TiAlSe (P4/nmm, No. 129) / HSE / mean atomic volume 17 Å³/atom
tantalum(III) nitride (P-62m, No. 189), +1.6% biaxial strain in the (0001) plane / HSE / mean atomic volume 12 Å³/atom; vs lab value: unstrained TaN (P-62m): volume = 11.34 Å³/atom (diffraction)